* Cs2RbI3 (I4/mmm): MACE-MPA-0+D3(BJ) (machine-learned potential) c<sub>44</sub> 2.12 GPa
* PbSi5C6 (P3m1): PET-MAD-S 1.6 (machine-learned potential) c<sub>44</sub> 110.1 GPa
* PdCu2AuSn2 (I4mm): PET-OMat-S (machine-learned potential) c<sub>44</sub> 24.52 GPa, ν<sub>VRH</sub> 0.380, longitudinal acoustic velocity (polycrystalline average) 3.492 km s⁻¹, transverse elastic wave velocity in the polycrystal 1.534 km s⁻¹, Debye characteristic temperature from elastic data 196.9 K
* ordered Cd<sub>0.5</sub>Zn<sub>0.5</sub>HfO<sub>3</sub> (R3, rhombohedral): MACE-MPA-0 (machine-learned potential) c<sub>44</sub> 19.57 GPa, ν<sub>VRH</sub> 0.386, longitudinal acoustic velocity (polycrystalline average) 4.771 km s⁻¹, transverse elastic wave velocity in the polycrystal 2.060 km s⁻¹, Debye characteristic temperature from elastic data 297.3 K
* W4MoN5 (P-6m2): PET-OMAD-S (machine-learned potential) c<sub>44</sub> 80.81 GPa
* Al2 Co4 Nb1 Ti1 (P4/mmm, tetragonal): PET-OMat-S (machine-learned potential) c<sub>44</sub> 110.0 GPa
* Ni: PBEsol c<sub>44</sub> 145.8 GPa, maximum spin magnetic moment on a single atom 0.644 μ_B, ν<sub>VRH</sub> 0.300, longitudinal acoustic velocity (polycrystalline average) 6.228 km s⁻¹, transverse elastic wave velocity in the polycrystal 3.332 km s⁻¹, Debye characteristic temperature from elastic data 507.9 K; vs expt.: C44 = 123.5 GPa (single crystal, 298 K), ordered moment = 0.6 μB (for Ni, reduced to saturation at 0 K), Poisson's ratio = 0.31 (293 K), longitudinal speed of sound = 5.81 km/s (298 K), transverse speed of sound = 2.96 km/s (polycrystal, 293 K), Debye temperature = 450 K (low-temperature value)
* As2 O6 Pb1 (P-31m, trigonal): PET-OMat-S (machine-learned potential) c<sub>44</sub> 41.27 GPa, ν<sub>VRH</sub> 0.290, longitudinal acoustic velocity (polycrystalline average) 5.471 km s⁻¹, transverse elastic wave velocity in the polycrystal 2.977 km s⁻¹, Debye characteristic temperature from elastic data 417.8 K
* C2 Hf1 Si1 Ta2 (P-3m1, trigonal): MACE-MPA-0 (machine-learned potential) c<sub>44</sub> 51.25 GPa, ν<sub>VRH</sub> 0.335, longitudinal acoustic velocity (polycrystalline average) 4.955 km s⁻¹, transverse elastic wave velocity in the polycrystal 2.469 km s⁻¹, Debye characteristic temperature from elastic data 345.6 K
* ordered Hg<sub>0.5</sub>Cd<sub>0.5</sub>Se<sub>0.5</sub>Te<sub>0.5</sub> (P3m1, trigonal): MACE-MPA-0 (machine-learned potential) c<sub>44</sub> 11.17 GPa, ν<sub>VRH</sub> 0.342, longitudinal acoustic velocity (polycrystalline average) 2.899 km s⁻¹, transverse elastic wave velocity in the polycrystal 1.422 km s⁻¹, Debye characteristic temperature from elastic data 147.3 K
* Ag: PBE c<sub>44</sub> 41.24 GPa, ν<sub>VRH</sub> 0.364, longitudinal acoustic velocity (polycrystalline average) 3.567 km s⁻¹, transverse elastic wave velocity in the polycrystal 1.647 km s⁻¹, Debye characteristic temperature from elastic data 211.4 K; vs expt.: C44 = 46.12 GPa (single crystal, 293 K, adiabatic), Poisson's ratio = 0.38 (298 K), longitudinal speed of sound = 3.65 km/s (isotropic), transverse speed of sound = 1.61 km/s (polycrystal, 295 K), Debye temperature = 226 K (from elastic constants, T to 0 K)
* Ba2HgZnO4 (P4/mmm): PET-OMat-S (machine-learned potential) c<sub>44</sub> 10.57 GPa
* In2GaAlS6 (R3): SevenNet-l3i5+D3(BJ) (machine-learned potential) c<sub>44</sub> 14.45 GPa
* AlBNP (P3m1), at 5 GPa: PET-OMAD-S+D3(BJ) (machine-learned potential) c<sub>44</sub> 64.67 GPa
* Ga1 In1 Pt1 (F-43m, cubic): PBEsol c<sub>44</sub> 24.62 GPa, ν<sub>VRH</sub> 0.405, longitudinal acoustic velocity (polycrystalline average) 3.692 km s⁻¹, transverse elastic wave velocity in the polycrystal 1.476 km s⁻¹, Debye characteristic temperature from elastic data 184.7 K
* ZrO2 (P42/nmc): PET-OMAD-S+D3(BJ) (machine-learned potential) c<sub>44</sub> 52.04 GPa, ν<sub>VRH</sub> 0.294, longitudinal acoustic velocity (polycrystalline average) 7.071 km s⁻¹, transverse elastic wave velocity in the polycrystal 3.818 km s⁻¹, Debye characteristic temperature from elastic data 572.9 K; vs expt.: Poisson's ratio = 0.31 (298 K, partially stabilised with 3 mol% Y2O3); ZrO2 (phase not stated): longitudinal speed of sound = 7020 m/s (ceramic, sample density 5.70 g/cm3), transverse speed of sound = 3660 m/s (ceramic, sample density 5.70 g/cm3)